DFT results

## NiV (Pm-3m)
LDA results
remark: doubtful
V/N: 11 Å3/atom

## Na2H2ClF3 (Pm), (001)-plane biaxial strain: +4.5%
HSE06 results
V/N: 16 Å3/atom

## YVO4 (I41/amd)
mBEEF results
V/N: 13 Å3/atom
observed: volume 13.28 Å³/atom (diffraction)

## Nb3Ru4Cu (I4/mmm)
optB88-vdW results
V/N: 15 Å3/atom